Simulation summary

1. galena (PbS): revPBE polycrystalline shear modulus in the Voigt-Reuss-Hill approximation 28.90 GPa, VRH Young's modulus 72.47 GPa, elastic modulus C$_{11}$ 114.1 GPa, elastic modulus C$_{12}$ 16.53 GPa, elastic modulus C$_{44}$ 20.07 GPa, isotropic Poisson ratio (VRH) 0.254 [measured: shear modulus 31.9 GPa (295 K, Voigt-Reuss-Hill average of measured elastic constants), Young's modulus 70.2 GPa (rock salt, ultrasonic sound velocity), C11 127 GPa (rock salt, 300 K), C12 29.8 GPa (300 K), C44 25 GPa (galena, single crystal, 298 K), Poisson's ratio 0.28 (300 K, ultrasonic pulse-echo)]
2. Ge2Mg2SeTe3 in P4/mmm: PET-OMat-S (machine-learned potential) mean atomic volume 25.7 Å3/atom
3. ordered WS$_{0.25}$Se$_{1.75}$ in P3m1, +1.2% equibiaxial strain in (0001): GFN1-xTB (tight binding) conduction-band effective mass 0.64 m_0
4. Ge4ScBi3Te10 in Pm, +0.75% biaxial strain in the (001) plane: PET-OMAD-S (machine-learned potential) mean atomic volume 30.9 Å3/atom
5. ordered Sn$_{0.5}$Ge$_{0.5}$Te in R-3m: DFT (PBE) (remark: doubtful: the gap is so narrow that the bands may be inverted) conduction-band effective mass 0.10 m_0
6. NbYO$_{4}$ in P-4m2: mBJ harmonic mean of the directional hole effective masses 1.545 m_0
7. tetradymite-type Sb2SeTe2 in R-3m, -1.6% biaxial strain in the (0001) plane: r²SCAN+D3(BJ) mean atomic volume 30.4 Å3/atom [measured: unstrained Sb2SeTe2 (R-3m): volume 30.32 Å³/atom (302 K, diffraction)]
8. ZnKP in P6$_{3}$/mmc: HSE06@PBE calculated band-gap energy 1.67 eV
9. FeCdLi$_{2}$F$_{7}$ in Ima2: PBE+U mean atomic volume 13.9 Å3/atom
10. NaSb in P2$_{1}$/c: DFT (PBEsol) calculated band-gap energy 0.36 eV [measured: band gap 0.82 eV]
11. CrPC in R-3m, at 2 GPa: vdW-DF-C09 mean atomic volume 10.5 Å3/atom
12. SnCdO$_{2}$, two-dimensional structure, using the PbSnO$_{2}$ cell parameters: DFT (PBE) valence band maximum below the vacuum level 4.38 eV
13. pyrite-type PdS$_{2}$ in Pa-3: PET-OMat-S (machine-learned potential) (remark: doubtful: the cell is unstable against strain in DFT) elastic modulus C$_{11}$ 89.18 GPa, elastic modulus C$_{12}$ 90.55 GPa, elastic modulus C$_{44}$ 26.77 GPa
14. Ni$_{2}$BaAsSb in I4mm: DFT (r2SCAN) density of states N(E) averaged over approximately E$_{F}$ ± 0.2 eV 0.657 states/eV per atom
15. InPt$_{5}$As in P4/mmm: r²SCAN+rVV10 density of states N(E) averaged over approximately E$_{F}$ ± 0.2 eV 0.169 states/eV per atom
16. 2H-WSe$_{2}$, +0.5% equibiaxial strain in (0001): DFT (LDA) conduction-band effective mass 0.44 m_0